Simulation summary

MgPtCuTl in F4̄3m, no. 216
functional: r²SCAN
remark: without LO-TO splitting
highest-frequency Γ mode without LO–TO splitting: 232 cm-1

VTaNb in P3m1, no. 156, at the lattice parameters of TiTaNb
functional: r²SCAN
remark: doubtful
basal-plane ρ_e-ph at 300 K: 56.27 μΩ-cm
c-axis electron-phonon resistivity at 300 K: 48.17 μΩ-cm
e-ph coupling constant: 1.523
electronic mean free path ℓ at 300 K: 1.361 nm

Ag₃PSe₄ in P4̄3m, no. 215
functional: GGA-PBEsol
incompressibility: 57 GPa

Hf₃Ni₂IrCu₃Al₃ in Imm2, no. 44
functional: HSE
DOS near E_F (about ±0.4 eV): 0.367 states/eV per atom
mixing enthalpy with respect to F4̄3m HfIrCuAl and F4̄3m HfNiCuAl: 5.879 meV atom⁻¹

PdCoIn₂ in Fm3̄m, no. 225
functional: HSE12s
theoretical energy band gap: 0.0 eV

HfCo₂In in Fm3̄m, no. 225
functional: r2SCAN+rVV10
theoretical energy band gap: 0.0 eV

HfPtSi in F4̄3m, no. 216, uniaxial strain ε = +2% along [001]
functional: SCAN
volume: 18 Å^3/atom
measured: unstrained HfPtSi (Pnma): volume 15.91 Å³/atom (diffraction)

Sc₂AsS in P6₃/mmc, no. 194
functional: HSE
DOS near E_F (about ±0.2 eV): 0.387 states/eV per atom

ordered BeSn₀.₅Ge₀.₅As₂ in I4̄, no. 82, (001) in-plane biaxial strain of +2%
functional: GGA-PBEsol
E_strained − E_unstrained: 6.312 meV atom⁻¹
direction-averaged in-plane stress σ_ip (positive for tension): 2.373 GPa

ordered Hg₀.₅Zn₀.₅SnBi₂ in I4̄, no. 82
functional: mBEEF
remark: doubtful: it includes the strain energy of another functional's geometry
formation energy per atom: 0.0 eV per atom

ordered Na₂CuP₀.₅Sb₀.₅ in Amm2, no. 38
functional: PET-OMat-S (machine-learned potential)
lowest zone-centre optic mode frequency (negative when imaginary): 77.87 cm-1

ordered Cs₀.₅Rb₀.₅LiTe in P4mm, no. 99
functional: GGA-PBEsol
formation energy per atom: -1.1 eV per atom